DFT results

## Nd2UO6 (space group P-3m1)
DFT (r2SCAN) results
energy of formation: -3.6 eV per atom

## defect chalcopyrite mercury gallium selenide
DD-r2SCANH with spin-orbit coupling results
calculated band gap: 1.9 eV
measured: band gap = 1.8 eV (powder, 295 K, diffuse reflectance)